Calculated properties

According to PBEsol, CdGaBiTe (cadmium gallium bismuth telluride) [Cm, no. 8] has an elastic Debye temperature of 171.2 K.
According to r2SCAN, intermetallic MgTiTa [P4/nmm, no. 129] has a density of states within about 0.2 eV of the Fermi level of 0.821 states/eV per atom.
At the PBEsol level, the (100) surface of CaMgSb2 (calcium magnesium antimonide) [Pmmn, no. 59] (10.9 Å film) shows a work function of 4.05 eV.
At the r2SCAN level, a neutral O vacancy (site 7 of 8) in zeta-V2O5 [C2/m] (42-atom cell) shows a calculated widest gap near the Fermi level of 1.559 eV and a calculated gap between filled and empty levels of 0.000 eV. Measurements on undoped V2O5 (Pmmn) find an optical gap of 2.31 eV (powder, diffuse reflectance).
According to PBEsol, BaSrCa2Zr2Ti2O12 [R3m, no. 160] has a formation energy of -3.28 eV per atom.
According to PET-MAD-S 1.6 (machine-learned potential), Hf3ZrPd4Cu4In4 [P-43m, no. 215] has a volume of 16.9 Å³ per atom.
According to r2SCAN, the (110) surface of intermetallic TiIrPdCu [F-43m, no. 216] (10.7 Å film) has a density of states within about 0.2 eV of the Fermi level of 0.424 states/eV per atom.
According to GAM, Ir5ZnAl4 [P4/mmm] has a density of states within about 0.2 eV of the Fermi level of 0.145 states/eV per atom.
According to r2SCAN, Sb3Te2 [R-3m, no. 166] has a density of states within about 0.4 eV of the Fermi level of 0.486 states/eV per atom.
According to r²SCAN+D3(BJ), Ge incorporated on the S sublattice (Ge_S) (site 2 of 3) in TiS3 (titanium sulfide) [P21/m, no. 11] (1 in 24) (remark: doubtful) has a substitution energy of 1.69 eV.
At the HSE06 level, the (10-10) surface of Pd6SiSb2 [P-62m, no. 189] (12.1 Å film) shows a calculated band gap of 0.00 eV.
At the PBEsol level, the (100) surface of In4GaAsSb4 [Imm2] (9.0 Å film) shows an ionization potential of 4.57 eV.
At the HISS level, the (110) surface of NiMoO4 (nickel molybdenum oxide) [Cmcm, no. 63] (4.7 Å film) shows an electron affinity of 5.26 eV.
According to N12, the neutral Ag vacancy (Vac_Ag) in AgVF6 (silver vanadium fluoride) [R-3, no. 148] (32-atom cell) has a net spin moment of the cell of 1 μB and a largest spin moment on one atom of 0.241 μB.
At the r²SCAN+rVV10+SOC level, Cu incorporated on the Ni sublattice (Cu_Ni) in intermetallic Hf2Ni [I4/mcm, no. 140] (12.5% Cu) (remark: doubtful: the average over energy may be far from the value at the Fermi level itself, and can even change the other way) shows a density of states within about 0.4 eV of the Fermi level of 1.000 states/eV per atom.
At the HSE06 level, Tl2CrFCl3 [Immm, no. 71] shows a net magnetic moment of 0.57 μB per atom.
According to MACE-MPA-0 (machine-learned potential), Be2HgZnS4 [Cm] (remark: without LO-TO splitting) has a highest zone-center phonon frequency of 541 cm⁻¹.
At the SG4 level, the (10-10) surface of Y6GaSb2 [P-62m] (7.1 Å film) shows a density of states within about 0.2 eV of the Fermi level of 1.416 states/eV per atom.
According to SOGGA, intermetallic WIr3 [Pm-3m, no. 221] has a volume of 14.2 Å³ per atom. As measured, WIr3 (P63/mmc) has a volume of 14.35 Å³/atom (diffraction).
At the HISS level, the (010) surface of Rb2LiVS4 (rubidium lithium vanadium sulfide) [Fddd, no. 70] (6.5 Å film) shows an electron affinity of 2.71 eV.
At the MS-PBEl level, Hf incorporated on the Zr sublattice (Hf_Zr) in ZrTa2NbN4 (zirconium tantalum niobium nitride) [P4mm, no. 99] (1 in 4) shows a density of states within about 0.4 eV of the Fermi level of 0.378 states/eV per atom.
According to optB88-vdW, Sb incorporated on the Sn sublattice (Sb_Sn) (next to 1 Pt and 1 Sn) in intermetallic Sr3PtSn3 [P-1, no. 2] (1 in 12) has a density of states within about 0.4 eV of the Fermi level of 0.438 states/eV per atom.
At the HSE06 level, a (010)-oriented slab of Mg2CuNiGe2 (magnesium copper nickel germanide) (about 12 Å thick ({001} on the underlying tetragonal axes), with In for the outermost Mg) shows a calculated band gap of 0.00 eV.
At the r2SCAN level, Br incorporated on the Te sublattice (Br_Te) (5-fold site) in Sc3Te4 (scandium telluride) [Cmmm, no. 65] (1 in 16) shows a lattice constant a of 8.368 Å, a lattice constant b of 11.53 Å, a lattice constant c of 4.122 Å, a mean distance from the doped site to its 5 nearest neighbours of 3.019 Å and a change in volume per atom of -0.520 %.
According to r²SCAN+D3(BJ), the (110) surface of Mg2ZrTi [P4mm] (8.4 Å film) has a density of states within about 0.2 eV of the Fermi level of 1.018 states/eV per atom.
At the OFR2 level, LaPt4CuAlGa [P2/m, no. 10] shows a density of states within about 0.4 eV of the Fermi level of 0.417 states/eV per atom.
According to r²SCAN+rVV10, a nanosheet of Cu2SnCl6 (copper tin chloride) [R3, no. 146] (2 layers) has a calculated smallest direct gap of 1.148 eV.
At the r²SCAN+rVV10 level, the (001) surface of VP4 (vanadium phosphide) [C2/m, no. 12] (14.6 Å film) shows a work function of 5.40 eV.
According to PET-OMat-S (machine-learned potential), the (110) surface of HgZn2S3 [P21] (3.8 Å film) has a surface energy of 0.19 J/m².
According to r²SCAN+D3(BJ), the (100) surface of Cd3Hg2S4Te [Imm2, no. 44] (8.5 Å film) has a surface energy of 0.43 J/m².
According to BEEF-vdW, TaCo6Si6 (tantalum cobalt silicide) [P6/mmm, no. 191] has a density of states within about 0.4 eV of the Fermi level of 0.605 states/eV per atom.
At the r2SCAN level, Cd incorporated on the In sublattice (Cd_In) in intermetallic LiZrPdIn [F-43m, no. 216] (1 in 8) shows a lattice constant a of 6.512 Å, a mean distance from the doped site to its 8 nearest neighbours of 2.818 Å and a change in volume per atom of 0.121 %.